First-principles data

Formula & Space group & Case & Method & Remark & Cell volume per atom [Å³ per atom] & observed \\
\hline
bismuth ruthenium oxide (BiRuO$_3$) & R3c & - & PET-OMat-S (machine-learned potential) & - & 12.4 & - \\
ordered PbTi$_{0.5}$Zr$_{0.5}$O$_3$ & Amm2 & - & MACE-MPA-0 (machine-learned potential) & doubtful: it relaxed to a cell whose proportions differ from the given one's by over 8% & 14.9 & - \\
face-centered cubic Ru & - & - & DFT (PBE) & - & 14.0 & Ru (P63/mmc): volume 13.57 Å³/atom (diffraction) \\
Sn$_6$S$_5$Se & P2/m & - & SevenNet-0 (machine-learned potential) & - & 25.5 & - \\
yttrium iron oxide (YFeO$_3$) & R$\bar{3}$ & - & MACE-MPA-0 (machine-learned potential) & - & 11.8 & YFeO3 (Pnma): volume 11.19 Å³/atom (diffraction) \\
MnFe2Ga & I4/mmm & +2.25% biaxial strain in the (001) plane & MACE-MPA-0 (machine-learned potential) & - & 12.1 & - \\
CaAgGe & P-62m & +1% biaxial strain in the (0001) plane & SevenNet-l3i5 (machine-learned potential) & - & 22.2 & - \\
ordered ScTa$_{0.5}$Nb$_{0.5}$O$_4$ & P2 & uniaxial [100] strain of -1.2% & DFT (PBEsol) & - & 11.5 & - \\
ordered ZnSe$_{0.875}$Te$_{0.125}$ & R3m & uniaxial [0001] strain of -1.5% & Stillinger-Weber (force field) & - & 23.4 & - \\
ordered PbS$_{0.5}$Se$_{0.5}$ & R$\bar{3}$m & - & DFT (PBEsol) & - & 27.0 & - \\
Au2GaAl3 & Pmmm & - & DFT (PBEsol) & doubtful: it relaxed to a cell whose proportions differ from the given one's by over 8% & 18.8 & - \\
mercury manganese silicide (HgMnSi) & F$\bar{4}$3m & - & r2SCAN meta-GGA & not the ground state & 20.3 & - \\
GeSi$_2$ & C2/m & ε$_{biax}$ = -3% in the (001) plane & DFT (PBEsol) & - & 20.0 & - \\
simple cubic Ge & - & - & PET-OMat-S (machine-learned potential) & - & 19.7 & Ge (Fd-3m): volume 22.63 Å³/atom (298 K, diffraction) \\
SnGe$_2$O$_3$ & I4/mmm & - & DFT (PBE) & - & 19.4 & - \\
ordered In$_{0.5}$Al$_{0.5}$N & R3m & - & DFT-LDA & - & 12.6 & - \\